Computed values

When tetragonal intermetallic RuCu2Al (P4/mmm) is calculated with MACE-MPA-0 (machine-learned potential), the lowest optical phonon at the zone centre (negative if imaginary) is 150.2 cm⁻¹.

When trigonal lead cadmium iodide (PbCdI4) (P3m1) is calculated with revPBE+D3(BJ), the energy of formation is -0.9 eV/atom.

When rhombohedral cobalt nickel silicide (CoNi4Si10) (R-3m) (at 3 GPa) is calculated with DFT (PBE), the density of states within about 0.4 eV of the Fermi level is 0.236 states/eV per atom.

We ran DFT-LDA on cubic intermetallic PbLi2Sn (Fm-3m) and found that its energy of formation is -0.4 eV/atom.

Experiment gives unstrained Hg3K2Ge2S8 (C2) a volume of 25.76 Å³/atom (293 K, diffraction). We ran CHGNet 0.3.0 (machine-learned potential) on β-Hg3K2Ge2S8 (-3% uniaxial strain along [100]) and found that its volume is 28 Å³/atom.

We ran DFT (PBEsol) on HfGeSi4N8 (I-4) (+0.5% uniaxial strain along [001]) and found that its energy relative to the unstrained cell is 0.060 meV/atom and its uniaxial stress, positive in tension is 0.448 GPa.

We ran PET-OMat-S (machine-learned potential) on hcp Y (P6_3/mmc) (+1.5% uniaxial strain along [11-20]) and found that its energy relative to the unstrained cell is 1.133 meV/atom and its uniaxial stress, positive in tension is 0.719 GPa.

We ran SCAN on Zr4CrC2N3 (I4/mmm) (on the lattice of Zr4TiC2N3) and found that its density of states within about 0.2 eV of the Fermi level is 0.503 states/eV per atom, its spin polarisation near the Fermi level is -4.39 % and its largest spin moment on one atom is 0.552 μB.

As measured, LiCl (rock salt, Fm-3m) has a band gap of 9.4 eV (mostly low-temperature values). When wurtzite LiCl is calculated with HSE06 hybrid DFT, the computed band gap is 7.1 eV.

We ran DFT (PBEsol) on trigonal Re4S3Se2Te3 (P3m1) and found that its density of states within about 0.4 eV of the Fermi level is 0.762 states/eV per atom.

When tetragonal ordered Sn0.5Ge0.5O (P4/nmm) (+1.5% biaxial strain in the (001) plane) is calculated with DFT-LDA, the lowest optical phonon at the zone centre (negative if imaginary) is 45.00 cm⁻¹.

We ran HSE06@PBE on orthorhombic sodium platinum oxide (Na2PtO3) (Fddd) (-2% biaxial strain in the (001) plane) and found that its computed smallest direct gap is 3.309 eV.

We ran DFT (PBEsol) on a sheet of CdPb5O6 and found that its mean distance to the nearest neighbour is 2.248 Å, its height between the outermost atoms is 2.490 Å, its lattice constant a is 4.261 Å, its lattice constant b is 11.47 Å and its mean distance from the Pb site to its 4 nearest neighbours is 2.330 Å.

When Sr3Ti2SnO9 (P4/mmm) (+4.5% biaxial strain in the (001) plane) is calculated with r2SCAN meta-GGA (remark: doubtful), the hole mass (harmonic mean over directions) is 1.286 m_e.

When TlInBi2F8 (Cm) (+0.5% uniaxial strain along [100]) is calculated with DFT (PBE), the computed smallest direct gap is 3.583 eV.

We ran DFT-LDA on TiMo (Pm-3m) and found that its density of states within about 0.2 eV of the Fermi level is 1.673 states/eV per atom, its mean Fermi velocity is 4.255 10⁵ m/s, its Drude plasma energy (mean over directions) is 8.686 eV and its resistivity times mean free path, ρλ (mean over directions) is 3.656 10⁻¹⁶ Ω m².

We ran DFT-LDA on rutile NiF2 (P4_2/mnm) (remark: doubtful; without LO-TO splitting) and found that its top optical phonon is 462 cm-1.

We ran r2SCAN meta-GGA on a sheet of ZrNCl (+1.5% uniaxial strain in its plane, at right angles to a shortest lattice vector) and found that its mean distance to the nearest neighbour is 2.342 Å, its height between the outermost atoms is 6.205 Å, its shortest distance from Zr to its first shell of neighbours is 2.139 Å, its longest distance from Zr to its first shell of neighbours is 2.160 Å and its transverse strain in the plane is -0.604 %.

We ran PET-OMat-S (machine-learned potential) on hexagonal Co3Zr3Ge2Si (P-6) (remark: without LO-TO splitting) and found that its top optical phonon is 396 cm-1.

Experiment gives Cu (Fm-3m) a bulk modulus of 137 GPa (fcc, 298 K). We ran LAK on Cu (Fm-3m) and found that its bulk modulus is 142 GPa.

When GeSnO4 (Cmmm) (+3% uniaxial strain along [010]) is calculated with SevenNet-l3i5 (machine-learned potential) (remark: without LO-TO splitting), the top optical phonon is 720 cm-1.

When PdSn4 (Ccce) is measured, the volume is 23.55 Å³/atom (diffraction). We ran DFT (PBE) on orthorhombic intermetallic PdSn4 (Ccce) and found that its volume is 25 Å³/atom.

When L10 CuAu (P4/mmm) (-0.5% biaxial strain in the (001) plane) is calculated with DFT (PBEsol) (remark: without LO-TO splitting), the top optical phonon is 203 cm-1.

When monoclinic scandium indium aluminum nitride (Sc4In3AlN8) (Pm) is calculated with r2SCAN meta-GGA, the mean electron mass is 0.46 m_e.

When trigonal magnesium zinc oxide (Mg2ZnO3) (P-3m1) is calculated with PBE0@PBE, the computed smallest direct gap is 5.612 eV.

We ran DFT-LDA on trigonal Sn2CGe (P3m1) and found that its lowest optical phonon at the zone centre (negative if imaginary) is 41.78 cm⁻¹.

When orthorhombic intermetallic Y5VCu5 (Cmcm) is calculated with DFT (PBE), the volume is 21 Å³/atom.

We ran DFT (PBE) on YLuSe2F2 (R-3m) (-1.6% biaxial strain in the (0001) plane) and found that its static permittivity is 16.

When a two-dimensional crystal of mercury tin sulfide (HgSnS2) is calculated with PBE+SOC (remark: doubtful), the ionization energy is 5.4 eV.

When trigonal AlIn2Sb2As (P3m1) (+1.2% biaxial strain in the (0001) plane) is calculated with PET-MAD-S 1.6 (machine-learned potential), the volume is 31 Å³/atom.

When B6P5N (Cm) is calculated with DFT-LDA (remark: doubtful), the mean electron mass is 0.35 m_e.

When tetragonal intermetallic TiTaRu2 (P4/mmm) (on the lattice of TiWRu2) is calculated with PET-OMat-S (machine-learned potential), the lowest optical phonon at the zone centre (negative if imaginary) is 121.2 cm⁻¹.